At the HSE06 level, Hg₅SnSe₄Te₂ (Pmm2) shows a calculated energy band gap of 0.00 eV.

According to MACE-MPA-0 (machine-learned potential), Re₃MoO₁₂ (Pmmm) has a minimum optical phonon frequency ω_min at the Γ point (imaginary modes negative) of -69.84 cm⁻¹.

At the r2SCAN-L level, In₂Se (P6₃/mmc) shows a volume per atom of 28.8 A^3/atom.

According to MACE-MPA-0 (machine-learned potential), HfNbInC (P-3m1) has a volume per atom of 17.0 A^3/atom.

At the r2SCAN level, monoclinic SrAl₂O₄ (-1.5% biaxial strain in the (100) plane) (remark: doubtful) shows a harmonic mean of the directional hole effective masses of 6.415 m₀.

According to Stillinger-Weber (force field), Hg₂Cd₄S₃Se₃ (P3m1) (+1.6% biaxial strain in the (0001) plane) has a volume per atom of 26.9 A^3/atom.

According to r2SCAN, CaAgZnSi₂ (I-4m2) has a density of states N(E) averaged over approximately E_F ± 0.2 eV of 0.185 states/eV per atom, a G_H of 49.69 GPa, a Hill Young's modulus E_H of 124.0 GPa, an elastic tensor component C11 of 149.3 GPa, an elastic tensor component C12 of 34.43 GPa and an elastic tensor component C13 of 50.53 GPa.

At the HSE06 level, Ti3Al (P63/mmc) (+1% biaxial strain in the (11-20) plane) shows a strain energy E_s of 1.873 meV per atom and a direction-averaged in-plane stress σ_ip (positive for tension) of 1.880 GPa.

At the HSE06 level, NbV₅ (Cmmm) (-1.5% biaxial strain in the (001) plane, other dimensions held) shows a density of states N(E) averaged over approximately E_F ± 0.2 eV of 1.166 states/eV per atom, a strain energy E_s of 8.244 meV per atom and a direction-averaged in-plane stress σ_ip (positive for tension) of -6.683 GPa.

According to LAK, LaTiNi₂Ge₂ (P-3m1) has a density of states N(E) averaged over approximately E_F ± 0.2 eV of 0.578 states/eV per atom.

At the HSE06 level, InGaZnO4 (R3m) (+1.5% biaxial strain in the (10-10) plane, other dimensions held) shows a mean nearest-neighbour (NN) spacing of 2.007 Å, a minimum first-shell distance around O of 1.924 Å and a distance from oxygen to the furthest atom in its first coordination sphere of 2.214 Å.

According to HSE06, SrCa₂Al₄O₉ (R32) (remark: doubtful: it includes the strain energy of another functional's geometry) has a formation energy per atom of -3.03 eV atom⁻¹.

At the MACE-MPA-0 (machine-learned potential) level, Nb₅Pd₂ (I4/mmm) shows a minimum optical phonon frequency ω_min at the Γ point (imaginary modes negative) of 68.62 cm⁻¹.

According to r2SCAN, Ru₇Co (Fm-3m) (+0.8% biaxial strain in the (001) plane) has a density of states N(E) averaged over approximately E_F ± 0.2 eV of 1.035 states/eV per atom, a strain energy E_s of 2.837 meV per atom and a direction-averaged in-plane stress σ_ip (positive for tension) of 4.229 GPa.

At the r2SCAN+D3(BJ) level, Sc2CI2 (P-3m1) (-1.5% biaxial strain in the (0001) plane, other dimensions held) shows a strain energy E_s of 6.602 meV per atom and a direction-averaged in-plane stress σ_ip (positive for tension) of -3.042 GPa.

According to B3LYP, H₃Se₂ (P1) (at 3 GPa) has a calculated direct band gap of 3.903 eV.

At the PET-OMat-S (machine-learned potential) level, Nb₃W₂Mo₃ (Immm) shows a bulk modulus of 232 GPa.

According to PET-OMAD-S+D3(BJ) (machine-learned potential), CBr₃F (Pnma) (at 4.5 GPa) has a minimum optical phonon frequency ω_min at the Γ point (imaginary modes negative) of 38.03 cm⁻¹.

According to r2SCAN, PtNi3S6 (R-3) (R-3 order with 12% unlike pairs) has a density of states N(E) averaged over approximately E_F ± 0.4 eV of 0.558 states/eV per atom and a relative energy vs. R3 ordering of 9.908 meV per atom.

Experiment gives unstrained Ca3SiO (Imma) a band gap of 0.87 eV (powder, diffuse reflectance). At the PBEsol level, Ca₃SiO (Imma) (+2% uniaxial strain along [100]) shows a calculated energy band gap of 0.00 eV.

According to LDA (VWN), VCuCd₂ (P4/mmm) (remark: not the ground state) has a total magnetic moment per atom of 0.44 μB per atom.

At the PET-OMat-S (machine-learned potential) level, Au₃Cd (I4/mmm) (+2% uniaxial strain along [110], other dimensions held) shows a strain energy E_s of 2.937 meV per atom and a σ_uniaxial (tensile > 0) of 2.406 GPa.

According to HSE06+D3(BJ), ordered Mo₀.₂₅W₀.₇₅Te₂ (P-1) (remark: doubtful: it includes the strain energy of another functional's geometry) has a formation energy per atom of -0.15 eV atom⁻¹.

At the LDA level, Ti₄O₅ (I4/m) (+2% biaxial strain in the (001) plane) shows a density of states N(E) averaged over approximately E_F ± 0.2 eV of 0.502 states/eV per atom.

At the PET-OMAD-S (machine-learned potential) level, Cu₂HgSnSe₂Te₂ (P1) (P1 order with 50% unlike pairs) shows a G_H of 14.87 GPa, a Hill Young's modulus E_H of 40.52 GPa, a maximum zone-centre phonon frequency ω_max of the modelled cell of 230.3 cm⁻¹, a relative energy vs. C2 ordering of 38.59 meV per atom, a Poisson's ratio ν_H in the Hill approximation of 0.363 and a v_L (polycrystal) of 3.215 km/s.

At the PBEsol level, Zr₆CSn (R-3) shows a volume per atom of 20.3 A^3/atom.

According to r2SCAN, NiPd₂Co (I4/mmm) (remark: doubtful: it relaxed to a cell whose proportions differ from the given one's by over 8%) has a density of states N(E) averaged over approximately E_F ± 0.2 eV of 0.861 states/eV per atom, an average band velocity magnitude at E_F of 3.380 10⁵ m/s, an electron spin polarization in an energy window around E_F of -71.63 %, a G_H of 65.05 GPa, a Hill Young's modulus E_H of 174.5 GPa and an elastic tensor component C11 of 263.1 GPa.

At the LAK level, LaCoNb₂O₇Br (P4/mmm) shows a density of states N(E) averaged over approximately E_F ± 0.4 eV of 0.238 states/eV per atom, an electron spin polarization in an energy window around E_F of -97.82 % and a maximum spin magnetic moment on a single atom of 2.672 μ_B.

When RbCuC2 (P4/mmm) is measured, the volume is 24.47 Å³/atom (diffraction). At the r2SCAN+D3(BJ) level, β-RbCuC₂ shows a volume per atom of 24.4 A^3/atom.

At the r2SCAN level, kesterite-type Cu₂ZnSnS₄ (-3.6% uniaxial strain along [110], other dimensions held) shows a strain energy E_s of 11.17 meV per atom and a σ_uniaxial (tensile > 0) of -4.906 GPa.

At the r2SCAN level, Hf2Nb2B3 (C2/m) (+2% biaxial strain in the (001) plane) (remark: doubtful) shows a strain energy E_s of 11.31 meV per atom.

According to r2SCAN, MgRuO₄ (I4₁/a) has a D_calc of 4.951 g/cc, a mean nearest-neighbour (NN) spacing of 1.858 Å, a unit-cell parameter a of 4.881 Å, a c-axis lattice parameter of 10.66 Å and a mean bond length between the Mg site and its 8 nearest neighbours of 2.226 Å.